DFT results

Formula	Space group	Case	Theory	Remark	Result	observed
MnFePdNi5	Amm2, orthorhombic	-	PBEsol	-	lowest optical phonon at the zone centre (negative if imaginary) 140.8 cm⁻¹	-
2H-YCuO2	-	under biaxial strain of -2.4% in the (10-10) plane	PET-OMAD-S+D3(BJ) (machine-learned potential)	-	volume 14 Å³/atom	-
Mn2B2Ge	Cmmm, orthorhombic	-	PET-OMat-S (machine-learned potential)	-	energy of formation -0.2 eV/atom	-
ordered ZrFe4Si0.5Ge1.5	Amm2, orthorhombic	magnetic moments reversed on every other (100) plane	r2SCAN	-	calculated band gap 0.0 eV	-
Ti2CoRuGe2	Pmc2_1, orthorhombic	-	PET-OMat-S (machine-learned potential)	-	energy of formation -0.6 eV/atom	-
BaSrZrTaO6	P4/nmm, tetragonal	-	HSE06	-	density of states within about 0.4 eV of the Fermi level 0.173 states/eV per atom	-
Mo4NiGaC2	P-6m2, hexagonal	using the V4NiGaC2 cell parameters	WC	-	density of states within about 0.2 eV of the Fermi level 0.846 states/eV per atom	-
copper(II) aluminate spinel	-	+1% strain along the [111] axis, no transverse cell relaxation	HSE06	doubtful: the run may have ended in a false, metastable or unconverged electronic or spin state	largest spin moment on one atom 0.700 μB	-
Co2B	I4/mcm	+1% uniaxial strain along [110], other dimensions held	r2SCAN	-	density of states within about 0.2 eV of the Fermi level 0.580 states/eV per atom; spin polarisation near the Fermi level -65.81 %; largest spin moment on one atom 1.477 μB	unstrained Co2B (I4/mcm): ordered moment 0.81 μB (single crystal, for Co, magnetometry)
ordered Mg0.5Zn0.5Se	R3m, rhombohedral	-	PBEsol	-	calculated smallest direct gap 1.581 eV	-
alpha-tungsten(VI) chloride	-	external pressure of 4.5 GPa	rev-vdW-DF2	-	volume 21 Å³/atom	WCl6 (R-3) at ambient pressure: volume 25.50 Å³/atom (diffraction)
hcp columbium	P6_3/mmc, hexagonal	-	PET-MAD-S 1.6 (machine-learned potential)	-	volume 19 Å³/atom	Nb (Im-3m): volume 18.56 Å³/atom (diffraction)
BaSi7P10	P1, triclinic	-	PET-OMat-S (machine-learned potential)	-	volume 21 Å³/atom	-
Lu4InGaN2	P-6m2	-	PET-OMat-S (machine-learned potential)	-	elastic constant C44 60.55 GPa; Poisson's ratio (Hill average) 0.229; longitudinal speed of sound in a polycrystal 4.172 km/s; transverse speed of sound in a polycrystal 2.474 km/s; elastic Debye temperature 306.4 K	-
GdScSi	I4/mmm, tetragonal	under biaxial strain of +3% in the (001) plane	PBEsol	-	lattice constant a 4.292 Å; lattice constant c 15.24 Å; density 5.449 g/cm³; mean distance to the nearest neighbour 2.920 Å; shortest distance from Gd to its first shell of neighbours 3.013 Å; longest distance from Gd to its first shell of neighbours 3.135 Å	unstrained GdScSi (I4/mmm): a = 4.234, c = 15.443 Å (powder X-ray diffraction)
ordered Mg0.4Zn0.6S	I-4m2, tetragonal	-	PET-OMAD-S (machine-learned potential)	-	energy of formation -1.1 eV/atom	-
MoFeIrGe	F-43m	-	PBEsol	not the ground state	bulk modulus 239 GPa	-
zinc-blende manganese monotelluride	-	under biaxial strain of +1.5% in the (111) plane	LDA	-	calculated band gap 0.0 eV	MnTe (zincblende, F-43m): band gap 3.2 eV (film, metastable, MBE-grown)
LaSc2ZnN	P4/mmm, tetragonal	-	PBEsol+U+D3(BJ)	-	lowest optical phonon at the zone centre (negative if imaginary) 60.51 cm⁻¹	-
SnGeGa4Se8	R3m	on the lattice of SnGeIn4Se8	LDA	-	density of states within about 0.4 eV of the Fermi level 0.389 states/eV per atom	-
Rb3NbCO8	Cm, monoclinic	-	PET-MAD-S 1.6 (machine-learned potential)	-	lowest optical phonon at the zone centre (negative if imaginary) 58.71 cm⁻¹	-
SiI3 (disilicon hexaiodide)	R-3, rhombohedral	-	r²SCAN+D3(BJ)	-	bulk modulus 8 GPa	-
Mg6TiSe8	Fm-3m, cubic	-	TM	-	mean electron mass 1.14 m_e	-
Be2Mg3Se2Te3	R3m	on the lattice of Be2Cd3Se2Te3	PBEsol	-	mean electron mass 0.21 m_e	-
ZrCoGe	Pnma, orthorhombic	-	r2SCAN	-	density of states within about 0.4 eV of the Fermi level 0.667 states/eV per atom	-
Na3LaCl6	R3	-	PBEsol	doubtful	hole mass (harmonic mean over directions) 4.706 m_e	-
NaFeF6	R-3, rhombohedral	-	PBEsol	without LO-TO splitting	top optical phonon 671 cm-1	-
Pb2CdS3	Immm, orthorhombic	-	LDA	-	energy of formation -0.6 eV/atom	-
CoTiN2	P3m1, trigonal	-	rVV10	-	density of states within about 0.2 eV of the Fermi level 0.508 states/eV per atom; mean Fermi velocity 2.837 10⁵ m/s	-
ordered Mg0.25Cd0.5Zn0.25Te	P-42m, tetragonal	-	PET-MAD-S 1.6 (machine-learned potential)	-	elastic constant C44 22.35 GPa; Poisson's ratio (Hill average) 0.324; longitudinal speed of sound in a polycrystal 3.432 km/s; transverse speed of sound in a polycrystal 1.752 km/s; elastic Debye temperature 182.2 K	-
C6H12N3OP	R3m, rhombohedral	-	HSE06+D3	-	mean electron mass 1.03 m_e	-
C4H6S	C2/c, monoclinic	-	HSE06+D3(BJ)	-	calculated smallest direct gap 3.099 eV	-